Calculated properties

1. YInSbAsO8 in I-4m2: TASK hole eff. mass (directional harmonic avg.) 1.915 m_e
2. ZrAuCuAl in F-43m: MACE-MPA-0 (machine-learned potential) lowest zone-centre optic mode frequency (negative when imaginary) 96.55 cm-1
3. InAl3As2Sb2 in Pm: DFT (r2SCAN) computed band gap 1.04 eV
4. ZrSi2C3 in Imm2, -3% [010] uniaxial strain: DFT (r2SCAN) (remark: without LO-TO splitting) highest phonon wavenumber at q = 0 (without LO–TO splitting) 797 cm-1
5. Rb2PdH6 in Fm-3m, -0.8% uniaxial strain along [110]: DFT-PBEsol lowest zone-centre optic mode frequency (negative when imaginary) 74.78 cm-1, ε_∞ (isotropic average) 2.855, orientationally averaged refractive index in the long-wavelength limit 1.690
6. Hf2Zr2C in P-3m1: HSE12s bulk modulus K 123 GPa
7. CaOCl in C2/m: PBEsol+D3 bulk modulus K 36 GPa
8. InAlSb2 in I-42d: hybrid DFT (HSE06) computed minimum direct band gap 1.208 eV
9. hexagonal perovskite BaNiO3, biaxial ε_∥ = +3%, (0001) plane: DFT (r2SCAN) ε_∞ (isotropic average) 5.356, orientationally averaged refractive index in the long-wavelength limit 2.314
10. chalcopyrite CuAlS2, +2% [001] uniaxial strain: DFT (r2SCAN) strain energy 1.537 meV/atom, uniaxial tensile stress (negative in compression) 1.373 GPa
11. K2O in P42/mnm: DFT (r2SCAN) (remark: without LO-TO splitting) highest phonon wavenumber at q = 0 (without LO–TO splitting) 277 cm-1
12. NiCu in R-3m: DFT (r2SCAN) magnetic moment 0.31 μB per atom
13. Mg5Ga in R32: HISS computed band gap 0.00 eV
14. Cs2PoBrCl5 in I4mm, +2% biaxial strain in the (100) plane: rev-vdW-DF2 computed minimum direct band gap 3.284 eV
15. In4AsSb3 in P-4m2: DFT-PBEsol Hill shear modulus 20.85 GPa, Young's modulus E in the Hill approximation 54.27 GPa, C11 76.91 GPa, C12 24.04 GPa, C13 36.02 GPa, C33 63.24 GPa
16. BaZnGa in P6_3/mmc: PET-OMat-S (machine-learned potential) average volume per atom 29.6 Å³/atom
17. CaZnSn in P6_3mc, under 0.5 GPa: DFT (r2SCAN) relative change in volume ΔV/V_0 -0.960 %
18. Hf6C in P-31m: hybrid DFT (HSE06) ΔE_f -0.29 eV atom⁻¹
19. SrAg2Y in Fm-3m: DFT (r2SCAN) electrical resistivity at 300 K 18.9 μΩ cm
20. B7P2As3Sb2 in R3m: DFT (r2SCAN) hole eff. mass (directional harmonic avg.) 0.288 m_e
21. Hf2VSi2Ge in Cmmm: hybrid DFT (HSE06) density of states within about 0.2 eV of the Fermi energy 0.411 states/eV per atom
22. Ca5Mg3Si4 in P-43m: hybrid DFT (HSE06) average volume per atom 26.8 Å³/atom
23. Ga4P3Sb in I-42m, cell parameters taken from In4P3Sb: DFT (r2SCAN) computed band gap 0.00 eV
24. NaMg4Sb3 in R-3m: AK13 hole eff. mass (directional harmonic avg.) 0.480 m_e
25. Cu2InAlTeSe3 in P1: hybrid DFT (HSE06) lowest zone-centre optic mode frequency (negative when imaginary) 57.15 cm-1
26. Nb3Sb in Pm-3n, biaxial ε_∥ = -1.2%, (110) plane: PET-MAD-S 1.6 (machine-learned potential) average volume per atom 18.2 Å³/atom; vs observed: unstrained Nb3Sb (Pm-3n): volume = 18.24 Å³/atom (diffraction)
27. ScPbO2Cl in I4mm: DFT-PBEsol lowest zone-centre optic mode frequency (negative when imaginary) -39.11 cm-1, ε_∞ (isotropic average) 5.381, orientationally averaged refractive index in the long-wavelength limit 2.320
28. Mg4SnZnO6 in C2/m: DFT-PBEsol (remark: without LO-TO splitting) highest phonon wavenumber at q = 0 (without LO–TO splitting) 583 cm-1
29. AgCuSn in Cc: DFT-PBEsol (remark: without LO-TO splitting) highest phonon wavenumber at q = 0 (without LO–TO splitting) 166 cm-1
30. monoclinic Cu2SiS3 in Cc, +1.5% biaxial strain in the (001) plane: DFT (r2SCAN) (remark: without LO-TO splitting) highest phonon wavenumber at q = 0 (without LO–TO splitting) 540 cm-1
31. SnGe2C in R3m, under 2 GPa: HSEsol density of states within about 0.2 eV of the Fermi energy 0.017 states/eV per atom
32. CaMn3O6 in R3: rMGGAC magnetic moment 0.10 μB per atom